DFT results

FePd (R-3m) / MACE-MPA-0 (machine-learned potential) / c$_{44}$ 54.04 GPa
NbAs (No. 109), on the lattice of NbP / PBEsol / c$_{44}$ 83.53 GPa / ν (Hill average) 0.324 / v$_L$ (polycrystal) 6.792 km/s / transverse sound velocity v$_t$ of the polycrystalline aggregate 3.467 km/s / θ$_D$ from the mean sound velocity 462.0 K [expt.: unstrained NbAs (Weyl semimetal phase, I41md): Debye temperature = 450 K (single crystal, calorimetric, thermal relaxation calorimetry)]
β-Si$_3$N$_4$, started as P63/m / PET-OMat-S (machine-learned potential) / c$_{44}$ 95.12 GPa [expt.: C44 = 108 GPa (β, single crystal)]
CaZnO$_2$ (No. 156) / rigid-ion Morse (force field) / c$_{44}$ 1.85 GPa / ν (Hill average) 0.453 / v$_L$ (polycrystal) 5.221 km/s / transverse sound velocity v$_t$ of the polycrystalline aggregate 1.533 km/s / θ$_D$ from the mean sound velocity 211.1 K
PdNi (No. 187) / PET-OMat-S (machine-learned potential) / c$_{44}$ 44.49 GPa / ν (Hill average) 0.360 / v$_L$ (polycrystal) 4.948 km/s / transverse sound velocity v$_t$ of the polycrystalline aggregate 2.312 km/s / θ$_D$ from the mean sound velocity 326.9 K
SnSi$_5$C$_6$ (No. 156) / PET-OMat-S (machine-learned potential) / c$_{44}$ 128.8 GPa
Sr$_2$ScVO$_6$ (No. 123) / PET-OMAD-S (machine-learned potential) / c$_{44}$ 71.85 GPa
rock-salt NiO / LDA (remark: doubtful) / c$_{44}$ 40.09 GPa / ν (Hill average) 0.400 / v$_L$ (polycrystal) 6.633 km/s / transverse sound velocity v$_t$ of the polycrystalline aggregate 2.706 km/s / θ$_D$ from the mean sound velocity 450.6 K [expt.: C44 = 105 GPa, Poisson's ratio = 0.28 (single crystal, 298 K), longitudinal speed of sound = 6.58 km/s (298 K), transverse speed of sound = 3.65 km/s (298 K), Debye temperature = 595 K (NaCl-type, T -> 0 K)]
Ta$_2$ZrMoC$_2$ (No. 156) / PET-OMAD-S (machine-learned potential) / c$_{44}$ 47.61 GPa / ν (Hill average) 0.334 / v$_L$ (polycrystal) 5.212 km/s / transverse sound velocity v$_t$ of the polycrystalline aggregate 2.603 km/s / θ$_D$ from the mean sound velocity 362.0 K
SmTiO$_2$S (No. 123) / MACE-MPA-0 (machine-learned potential) / c$_{44}$ 24.79 GPa / ν (Hill average) 0.343 / v$_L$ (polycrystal) 6.076 km/s / transverse sound velocity v$_t$ of the polycrystalline aggregate 2.968 km/s / θ$_D$ from the mean sound velocity 403.9 K
PdHfO$_3$ (No. 148), on the lattice of NiHfO3 / PET-OMat-S (machine-learned potential) / c$_{44}$ 68.51 GPa / ν (Hill average) 0.413 / v$_L$ (polycrystal) 5.510 km/s / transverse sound velocity v$_t$ of the polycrystalline aggregate 2.120 km/s / θ$_D$ from the mean sound velocity 317.0 K
Zr$_4$Al$_2$CN (No. 164) / PET-OMat-S (machine-learned potential) / c$_{44}$ 86.93 GPa
In$_2$AlN$_3$ (No. 156) / SevenNet-l3i5+D3(BJ) (machine-learned potential) / c$_{44}$ 46.97 GPa / ν (Hill average) 0.321 / Vickers hardness (empirical model) 8.858 GPa / v$_L$ (polycrystal) 6.128 km/s / transverse sound velocity v$_t$ of the polycrystalline aggregate 3.147 km/s / θ$_D$ from the mean sound velocity 435.9 K
In2AsSb (P-4m2) / PET-OMat-S (machine-learned potential) / c$_{44}$ 28.08 GPa / ν (Hill average) 0.294 / Vickers hardness (empirical model) 3.165 GPa / v$_L$ (polycrystal) 3.663 km/s / transverse sound velocity v$_t$ of the polycrystalline aggregate 1.978 km/s / θ$_D$ from the mean sound velocity 204.9 K
ordered CdSe$_{0.2}$Te$_{0.8}$ (No. 139) / MACE-MPA-0 (machine-learned potential) / c$_{44}$ 17.31 GPa / ν (Hill average) 0.311 / v$_L$ (polycrystal) 3.151 km/s / transverse sound velocity v$_t$ of the polycrystalline aggregate 1.649 km/s / θ$_D$ from the mean sound velocity 180.8 K
ordered Sc$_{0.5}$In$_{0.5}$N (No. 156) / PET-MAD-S 1.6 (machine-learned potential) / c$_{44}$ 53.79 GPa
GaAlAsSb (P3m1) / PBE (remark: doubtful) / c$_{44}$ 26.04 GPa / ν (Hill average) 0.265 / Vickers hardness (empirical model) 4.390 GPa / v$_L$ (polycrystal) 4.493 km/s / transverse sound velocity v$_t$ of the polycrystalline aggregate 2.539 km/s / θ$_D$ from the mean sound velocity 280.2 K
Sc$_2$CaTiO$_6$ (No. 146) / SevenNet-l3i5 (machine-learned potential) / c$_{44}$ 62.41 GPa / ν (Hill average) 0.311 / v$_L$ (polycrystal) 8.080 km/s / transverse sound velocity v$_t$ of the polycrystalline aggregate 4.230 km/s / θ$_D$ from the mean sound velocity 612.5 K
LiFe$_2$ZnAs$_2$ (No. 99) / MACE-MPA-0 (machine-learned potential) / c$_{44}$ 27.78 GPa
LiPdGa$_2$ (No. 225), at 5 GPa / PBEsol / c$_{44}$ 82.42 GPa / ν (Hill average) 0.353
Cu$_2$CN$_2$ (No. 139) / vdW-DF-cx / c$_{44}$ 9.15 GPa
LuGaAl2O6 (R3) / MACE-MPA-0 (machine-learned potential) / c$_{44}$ 87.54 GPa / ν (Hill average) 0.294 / v$_L$ (polycrystal) 6.944 km/s / transverse sound velocity v$_t$ of the polycrystalline aggregate 3.751 km/s / θ$_D$ from the mean sound velocity 575.9 K
B2 YAu / PBE / c$_{44}$ 33.63 GPa / ν (Hill average) 0.331 / v$_L$ (polycrystal) 3.567 km/s / transverse sound velocity v$_t$ of the polycrystalline aggregate 1.795 km/s / θ$_D$ from the mean sound velocity 209.5 K
CaHgI3 (R3c) / PET-MAD-S 1.6 (machine-learned potential) / c$_{44}$ 6.67 GPa